First-principles data

Formula  Space group  System  experiment  Method  Remark  Result
Zn2Al2S2Se3  P-3m1  -  -  rev-vdW-DF2  -  elastic constant C33 57.77 GPa; elastic constant C44 13.11 GPa; Poisson's ratio (Hill average) 0.273
MgSnSe2  P4/mmm  -  -  DFT (PBEsol)  -  density of states within about 0.2 eV of the Fermi level 0.098 states/eV per atom
CaFeSb2O6  No. 146  -  -  HSE12s  -  largest spin moment on one atom 3.716 μB
Ga5AlSb4As2  No. 8  -  -  r2SCAN meta-GGA  -  density 5.221 g/cm³; mean distance to the nearest neighbour 2.542 Å; lattice constant a 18.42 Å; lattice constant b 4.240 Å; lattice constant c 8.476 Å; β of the conventional cell 103.3 °
IrTe6Br3  R-3c  +1.5% uniaxial strain along [0001]  -  HSE06@PBE  -  calculated smallest direct gap 1.698 eV
Mg5SSeTe3  R3m  +1.2% uniaxial strain along [1-100]  -  LAK  -  calculated smallest direct gap 2.467 eV
PdAg  Fd-3m  -  -  HSE06 hybrid DFT  -  volume 16.1 Å³ per atom
HgAlSbSe  No. 160  -  -  DFT (PBEsol)  -  bulk modulus 51 GPa
C12H36Cl12O6S6Tc3  No. 2  pressure: 3 GPa  -  DFT-LDA  -  magnetic moment 0.12 μB per atom
Ni2Ag2Cu3Al3  No. 8  -  -  PET-OMat-S (machine-learned potential)  without LO-TO splitting  highest zone-center phonon 324 cm⁻¹
MoSn2S2Se4  No. 156  pressure: 4.5 GPa  -  r2SCAN+rVV10  -  volume 21.2 Å³ per atom
AlGaTe2  Cm  -  -  r2SCAN+D3(BJ)  doubtful  electron effective mass 0.28 electron masses
CaVO2  No. 12  -  -  sX-LDA  -  calculated band gap 3.22 eV
Ta2Rh2In  No. 139  -  -  HSE12s  -  density of states within about 0.2 eV of the Fermi level 0.418 states/eV per atom
H4MnAs3NS6  No. 146  (0001) plane strained biaxially by +2.25%  unstrained H4MnAs3NS6 (R3): band gap = 2.08 eV (optical absorption edge)  r2SCAN0  -  calculated band gap 4.04 eV
SrOsFeO6  No. 162  -  -  DFT (PBEsol)  not the ground state  volume 13.2 Å³ per atom
Cd2OSe  No. 129  -  -  MS1  -  density of states within about 0.2 eV of the Fermi level 0.173 states/eV per atom
Hf6AlGaP  P-6  -  -  MACE-MPA-0 (machine-learned potential)  -  volume 19.4 Å³ per atom
Cu3Au-type Ni3Sn  -  -  -  LDA (VWN)  -  density of states within about 0.2 eV of the Fermi level 0.703 states/eV per atom; mean Fermi velocity 1.458 10⁵ m/s
SrPbCl6  No. 166  constrained to the SrPtCl6 lattice  -  r2SCAN+D3(BJ)  doubtful  hole mass (harmonic mean over directions) 0.594 m_e
MnCu14Sn  No. 123  -  -  HSE06 hybrid DFT  -  magnetic moment 0.29 μB per atom
ZnS  P63mc  +0.75% uniaxial strain along [1-100]  unstrained ZnS (16-layer polytype, P63mc): volume = 19.78 Å³/atom (diffraction)  PET-MAD-S 1.6 (machine-learned potential)  -  volume 19.6 Å³ per atom
ZrSn2Te6  P-3m1  -  -  r2SCAN+D3(BJ)  doubtful: two programs disagree under rev-vdW-DF2  lattice constant c 20.16 Å
La2CoFeSi4  Amm2  -  -  DFT (PBEsol)  -  volume 17.4 Å³ per atom